Calculated properties

compound  space group  system  method  remark  result  measured
orthorhombic YIn₂N₃ (010) surface  Immm, No. 71  9.7 Å slab  DFT (r2SCAN)  doubtful: it includes the strain energy of another functional's geometry  surface energy per unit area 0.99 J m⁻²  -
trigonal Ga₃NAs₂  P3m1, No. 156  -  rSCAN  -  average DOS within approximately ±0.4 eV of the Fermi level 0.082 states/eV per atom  -
orthorhombic MoReS₂Te₂ (110) surface  Imm2, No. 44  10.2 Å slab  DFT-PBE  -  ionisation energy 4.62 eV  -
zinc-blende SiGe  -  -  PW91  doubtful: it includes the strain energy of another functional's geometry  heat of formation 0.03 eV atom⁻¹  -
hexagonal Re₂C  P6₃/mmc, No. 194  neutral C vacancy, in the carbon-rich limit, using a cell of 24 atoms  MACE-MPA-0 (machine-learned potential)  -  formation energy E_f 0.74 eV  -
alpha-cristobalite SiO₂ (001) surface  P4₃2₁2, No. 96  5.3 Å slab  DFT-PBE  -  calculated band gap 3.42 eV  bulk SiO2 (phase not stated): band gap = 9.0 eV (300 K)
CdCl2  R-3m  sheet, 3 layers  PBEsol+D3  -  calculated band gap 3.75 eV  bulk CdCl2 (R-3m): band gap = 6.4 eV (single crystal, near-normal-incidence reflectance)
Al2SeS  R3m  sheet, 3 layers  PBEsol+D3  doubtful  CBM depth below vacuum 4.71 eV  -
SrTe  -  (110) film, ~9 Å thick, outermost Sr replaced by Ba  hybrid DFT (HSE06)  -  calculated direct band gap 2.386 eV  -
monoclinic TaMoS₄  C2/m, No. 12  sheet, layer count 1  PBE+D3(BJ)  -  cleavage energy 0.56 J m⁻²  -
cubic TaC (110) surface  F4̄3m, No. 216  6.8 Å slab  SevenNet-l3i5 (machine-learned potential)  -  surface energy per unit area 1.82 J m⁻²  TaC (phase not stated): mean surface energy = 1.29 J/m² (1373 K)
MgZn2S3  Cm  (010) surface, 17.2 Å film  SCAN  doubtful: it includes the strain energy of another functional's geometry  surface energy per unit area 0.62 J m⁻²  -
TaWS2Se2  P3m1  neutral Ta vacancy, 24-atom cell, from the pure elements  optB88-vdW  doubtful: it includes the strain energy of another functional's geometry  formation energy E_f 3.99 eV  -
HfSnS2Se2  P2/m  -  PBE+D3(BJ)  -  average volume per atom 23.5 Å³ per atom  -
trigonal Sn₄TeS₃Se₄  P3m1, No. 156  sheet, layer count 1  optB86b-vdW  -  directional harmonic mean hole mass ⟨1/m_h*⟩⁻¹ 0.428 m₀  -
NiSi2  Fm-3m  (110) surface, 5.8 Å film  DFT-PBE  doubtful  average DOS within approximately ±0.2 eV of the Fermi level 0.494 states/eV per atom  -